Compound	Symmetry	Case	experimental value	Method	Calculated E_gap [eV]
B2 YZn	Pm-3m	+2% biaxial strain in the (111) plane, other dimensions held	unstrained YZn (Pm-3m): band gap = 0 eV (a metal, no gap)	r²SCAN	0.00
trigonal Ti₈Al₄CN₃	P3̄m1, No. 164	ε_biax = -2% in the (0001) plane	-	r²SCAN	0.00
MnI₂	-	isolated sheet, uniaxially strained by +2% along a shortest lattice vector	-	MS2	2.06
orthorhombic BaPb₂Zr₃O₉	Amm2, No. 38	-	-	revPBE	3.37
tetragonal Re₃MoO₁₂	P4/mmm, No. 123	-	-	MS2	0.00
ScGaN2	R-3m	-	-	r²SCAN	1.25
tetragonal ZnSnO₂	P4mm, No. 99	-	-	HSE06@PBE	2.24
tetragonal Co₂HfSi₂	I4/mmm, No. 139	ε_biax = +1.6% in the (001) plane	-	GGA-PBE	0.00
monoclinic Pd₂Ni₂SiGe₃	Pm, No. 6	ε_biax = +1% in the (001) plane	-	r²SCAN	0.00
cubic perovskite CaHfO₃	Pm3̄m, No. 221	at 4 GPa	-	HSE06@PBE	5.42
monoclinic ordered GaP₀.₅As₀.₅	Cm, No. 8	+3% strain along the [100] axis, no transverse cell relaxation	unstrained GaP0.5As0.5 (alloy, F-43m): band gap = 2.0 eV (300 K)	GGA-PBEsol	0.70
monoclinic ordered Si₁.₅Ge₁.₅N₄	Pm, No. 6	-	-	PBE0@PBE	5.54